Computed values

Formula; Space group; Theory; Remark; Result; measured
chalcopyrite ZnSnAs2; I-42d; PBEsol; doubtful; "second-order elastic constant C44 38.27 GPa; Poisson's ratio (Hill) 0.293; isotropic aggregate VP 4.260 km/s; polycrystalline shear wave velocity 2.305 km/s; elastic Debye temperature θD 261.6 K"; transverse speed of sound = 2.49 km/s, Debye temperature = 271.1 K (extrapolated to 0 K)
MgHgO2; P3m1; r2SCAN+D4; -; "second-order elastic constant C44 5.31 GPa; polycrystalline shear wave velocity 1.318 km/s; elastic Debye temperature θD 184.6 K"; -
BaCaNb2O6; P4/mmm; SevenNet-l3i5 (machine-learned potential); -; "second-order elastic constant C44 36.27 GPa; Poisson's ratio (Hill) 0.335; isotropic aggregate VP 6.741 km/s; polycrystalline shear wave velocity 3.355 km/s; elastic Debye temperature θD 467.1 K"; -
FeMoPAs; P3m1; MACE-MPA-0 (machine-learned potential); -; "second-order elastic constant C44 168.4 GPa; Poisson's ratio (Hill) 0.287; isotropic aggregate VP 6.345 km/s; polycrystalline shear wave velocity 3.469 km/s; elastic Debye temperature θD 478.6 K"; -
Ag2PtNi; P3m1; SevenNet-0 (machine-learned potential); -; "second-order elastic constant C44 23.32 GPa; Poisson's ratio (Hill) 0.387; isotropic aggregate VP 3.905 km/s; polycrystalline shear wave velocity 1.677 km/s; elastic Debye temperature θD 225.9 K"; -
Al4Sb3As; P-43m; PBE; -; second-order elastic constant C44 38.96 GPa; -
osbornite (TiN); -; r²SCAN; -; "second-order elastic constant C44 179.3 GPa; Poisson's ratio (Hill) 0.225; isotropic aggregate VP 10.28 km/s; polycrystalline shear wave velocity 6.119 km/s; elastic Debye temperature θD 951.2 K"; C44 = 163 GPa (cubic), Poisson's ratio = 0.25, longitudinal speed of sound = 9.4 km/s (Brillouin scattering), transverse speed of sound = 5.72 km/s (Brillouin scattering), Debye temperature = 636 K (rock-salt (B1))
MgSiN2; P3m1; PET-MAD-S 1.6 (machine-learned potential); -; "second-order elastic constant C44 73.37 GPa; Poisson's ratio (Hill) 0.240; isotropic aggregate VP 9.619 km/s; polycrystalline shear wave velocity 5.623 km/s; elastic Debye temperature θD 839.8 K"; MgSiN2 (Pna21): Poisson's ratio = 0.237 (ceramic), longitudinal speed of sound = 10.33 km/s (polycrystal), transverse speed of sound = 5.99 km/s (polycrystal), Debye temperature = 900 K (polycrystal, from elastic constants)
Al4GaN5; R-3m; PET-MAD-S 1.6 (machine-learned potential); -; "second-order elastic constant C44 160.2 GPa; Poisson's ratio (Hill) 0.190; isotropic aggregate VP 10.09 km/s; polycrystalline shear wave velocity 6.240 km/s; elastic Debye temperature θD 1005 K"; -
Zr2SiN4; I-42d; PET-OMAD-S+D3(BJ) (machine-learned potential); -; "second-order elastic constant C44 110.9 GPa; Poisson's ratio (Hill) 0.311; isotropic aggregate VP 7.519 km/s; polycrystalline shear wave velocity 3.940 km/s; elastic Debye temperature θD 569.9 K"; -
Al7P3Sb4; R3m; PET-MAD-S 1.6+D3(BJ) (machine-learned potential); -; "second-order elastic constant C44 30.62 GPa; Poisson's ratio (Hill) 0.275; theoretical Vickers hardness (Hv, empirical model) 5.022 GPa; isotropic aggregate VP 5.425 km/s; polycrystalline shear wave velocity 3.023 km/s; elastic Debye temperature θD 342.5 K"; -
Sn4S7Se; R3m; PET-OMAD-S+D3(BJ) (machine-learned potential); -; "second-order elastic constant C44 26.80 GPa; Poisson's ratio (Hill) 0.226; isotropic aggregate VP 4.089 km/s; polycrystalline shear wave velocity 2.434 km/s; elastic Debye temperature θD 285.9 K"; -
Ga5Al3Se8; P3m1; MACE-MPA-0+D3(BJ) (machine-learned potential); -; second-order elastic constant C44 13.02 GPa; -
Bi3AlO6; R3; SevenNet-l3i5 (machine-learned potential); -; "second-order elastic constant C44 24.09 GPa; Poisson's ratio (Hill) 0.422; isotropic aggregate VP 3.631 km/s; polycrystalline shear wave velocity 1.335 km/s; elastic Debye temperature θD 185.1 K"; -
YAlN2; P3m1; PET-OMat-S (machine-learned potential); -; "second-order elastic constant C44 33.61 GPa; Poisson's ratio (Hill) 0.348; isotropic aggregate VP 6.759 km/s; polycrystalline shear wave velocity 3.265 km/s; elastic Debye temperature θD 449.4 K"; -
MgZnSi2O6; R3; MACE-MPA-0 (machine-learned potential); -; "second-order elastic constant C44 55.93 GPa; Poisson's ratio (Hill) 0.285; isotropic aggregate VP 8.252 km/s; polycrystalline shear wave velocity 4.524 km/s; elastic Debye temperature θD 717.1 K"; -